compound; symmetry; case; method; remark; result; measured
Pb2HgSn3Se6; C2/m; -2% uniaxial strain along [010]; DFT-PBEsol; -; average volume per atom 26.3 Å^3/atom; -
TiVRu₂; P4/mmm; -; DFT-r2SCAN; -; "polycrystalline transverse sound velocity 3.488 km s⁻¹; elastic-constant Debye temperature TD 483.1 K"; -
rhombohedral bismuth ferrite; -; biaxially strained by -3% in the (0001) plane, cell otherwise fixed; MACE-MPA-0 (machine-learned potential); -; "E_strained − E_unstrained 23.75 meV atom⁻¹; ⟨σ∥⟩ (tension positive) -9.881 GPa"; -
In3Cr2NiO6; C2/m; -; PET-OMat-S (machine-learned potential); not the ground state; bulk modulus 124 GPa; -
MoW₂N₆; C222; -; HLE16; -; computed band-gap energy 0.40 eV; -
Cd2Mg3SSe4; R3m; -; MACE-MPA-0 (machine-learned potential); -; lowest optical phonon frequency at Γ (imaginary shown as negative) 28.01 cm⁻¹; -
Na₃Li₅S₄; Pm; -; DFT-r2SCAN; doubtful: the cell and its end members may not have kept one structure; mixing enthalpy with respect to Pnma Li₂S and Pnma Na₂S 28.32 meV atom⁻¹; -
calcium magnesium nitride; P3̄m1; -2.25% uniaxial deformation along [0001], cell otherwise fixed; DFT-HSE06; -; computed smallest valence-to-conduction band gap at the same k-point 3.425 eV; unstrained CaMg2N2 (trigonal P-3m1): band gap 3.2 eV (powder, 300 K, diffuse reflectance)